When Sn2GeSe3 [No. 164] is calculated with GGA-PBE, the V/N is 26.1 Å³/atom. When Cd2Zn2S3Se [No. 156] is calculated with GGA-PBEsol, the V/N is 22.7 Å³/atom. When SrTl [No. 221] (-1.2% (001) biaxial strain) is calculated with r2SCAN meta-GGA, the V/N is 33.2 Å³/atom. In the lab, unstrained SrTl (Pm-3m) shows a volume of 32.58 Å³/atom (diffraction). When Si3GeN4SeO [No. 1] (P1-ordered, unlike-pair fraction 42%) is calculated with MACE-MPA-0 (machine-learned potential), the V/N is 13.7 Å³/atom. When NiAl2In [No. 10] (+2.4% (001) biaxial strain) is calculated with GGA-PBE, the V/N is 17.5 Å³/atom. When BaPbZr2O6 [No. 25] (+3% (001) biaxial strain) is calculated with PET-MAD-S 1.6 (machine-learned potential), the V/N is 15.4 Å³/atom. When MoReS2Se2 [P-6m2] (+3.6% biaxial strain in the (0001) plane) is calculated with PBE+D3(BJ), the V/N is 18.7 Å³/atom. We ran GGA-PBE on Sr2BiNbO6 [P4/mmm] and found that its V/N is 15.6 Å³/atom. When Li2MgGa [No. 194] is calculated with GGA-PBE, the V/N is 19.5 Å³/atom. When BaCaNb2O6 [P4/mmm] (-3% biaxial strain in the (001) plane) is calculated with PET-OMat-S (machine-learned potential), the V/N is 13.2 Å³/atom. We ran GGA-PBE on Tb5Fe2Zn2In2 [Pbam] and found that its V/N is 22.6 Å³/atom. When ferroelectric orthorhombic HfO2 (-1% (001) biaxial strain) is calculated with GGA-PBE, the V/N is 11.1 Å³/atom. Measurements on unstrained HfO2 (P21/c) find a volume of 11.53 Å³/atom (diffraction). When InGa2AlSe6 [No. 146] (-1.6% (0001) biaxial strain) is calculated with GGA-PBEsol, the V/N is 21.6 Å³/atom. We ran rigid-ion Morse (force field) on SnSiO4 [Cmmm] (-1.5% biaxial strain in the (001) plane) and found that its V/N is 9.9 Å³/atom. We ran PET-OMat-S (machine-learned potential) on HfZr2N3 [No. 187] and found that its V/N is 12.0 Å³/atom. We ran GGA-PBE on Fe2ZrSi2 [No. 139] and found that its V/N is 13.9 Å³/atom. We ran AM05 on Li4AsH [No. 88] (-2.25% strain applied along the [001] axis) and found that its V/N is 14.9 Å³/atom. We ran PBE+U on VMn4CdO8 [No. 5] and found that its V/N is 12.5 Å³/atom. We ran MACE-MPA-0 (machine-learned potential) on CaH12O6Br2 [No. 150] (+0.5% strain applied along the [0001] axis) and found that its V/N is 11.4 Å³/atom. When unstrained CaH12O6Br2 (P321) is measured, the volume is 11.04 Å³/atom (diffraction). When BVO4 [No. 65] is calculated with GGA-PBEsol, the V/N is 8.2 Å³/atom. When CaPbHfTiO6 [Pm] (at 6 GPa) is calculated with MACE-MPA-0 (machine-learned potential), the V/N is 12.9 Å³/atom. When Sb3AsSe3 [No. 160] is calculated with DFT-LDA, the V/N is 27.8 Å³/atom. We ran GGA-PBE on MgCd2PAs [No. 156] and found that its V/N is 22.0 Å³/atom. We ran r2SCAN meta-GGA on LiPd2Sn [No. 225] and found that its V/N is 15.6 Å³/atom. Experimentally, LiPd2Sn (Fm-3m) has a volume of 15.36 Å³/atom (diffraction). We ran GGA-PBEsol on wurtzite GaP [No. 186] and found that its V/N is 20.1 Å³/atom. Measurements on GaP (F-43m) find a volume of 20.24 Å³/atom (diffraction). When Ti [No. 139] is calculated with GGA-PBE, the V/N is 17.2 Å³/atom. As measured, Ti (P63/mmc) has a volume of 17.66 Å³/atom (diffraction). We ran r2SCAN meta-GGA on K2AgSbS4 [No. 70] and found that its V/N is 29.0 Å³/atom. Experiment gives K2AgSbS4 (Pnn2) a volume of 27.04 Å³/atom (diffraction). We ran MACE-MPA-0 (machine-learned potential) on LaYO3 [No. 156] (-2.25% strain applied along the [1-100] axis) and found that its V/N is 15.3 Å³/atom. When CaCeFe2O6 [No. 155] (at p = 8 GPa) is calculated with CHGNet 0.3.0 (machine-learned potential), the V/N is 11.2 Å³/atom. We ran SevenNet-l3i5 (machine-learned potential) on rhombohedral Bi [No. 166] (at p = 4.5 GPa) and found that its V/N is 33.4 Å³/atom. Experiment gives Bi (R-3m) at ambient pressure a volume of 35.07 Å³/atom (78 K, diffraction). We ran DFT-LDA on GeSi3 [P3m1] and found that its V/N is 20.3 Å³/atom. We ran GGA-PBE on Hf2SiN4 [No. 9] and found that its V/N is 11.9 Å³/atom.